tetragonal Fe2Co3Ga in #123, (100)-plane biaxial strain: +3% | PET-OMat-S (machine-learned potential) | volume 12 Å³/atom
cubic niobium carbide | GGA-PBEsol | volume 11 Å³/atom [experiment: volume = 11.16 Å³/atom (diffraction)]
hcp cadmium, under 3 GPa pressure | PET-OMAD-S (machine-learned potential) | volume 20 Å³/atom [experiment: Cd (P63/mmc) at ambient pressure: volume = 21.59 Å³/atom (diffraction)]
Sc2GeSiO7 in Cm, at 8 GPa | MACE-MPA-0 (machine-learned potential) | volume 12 Å³/atom
orthorhombic TaMo in #65, (001)-plane biaxial strain: +1.6% | EAM (force field) | volume 17 Å³/atom
Sr2RuTiO6 in P4/mmm, +1.6% biaxial strain in the (001) plane | GGA-PBE | volume 13 Å³/atom
trigonal Ga2AlAs3 in #156, (0001)-plane biaxial strain: +3% | PET-OMAD-S+D3(BJ) (machine-learned potential) | volume 23 Å³/atom
orthorhombic NaLaZr2O6 in #44, +1% uniaxial strain parallel to [010] | GGA-PBEsol | volume 13 Å³/atom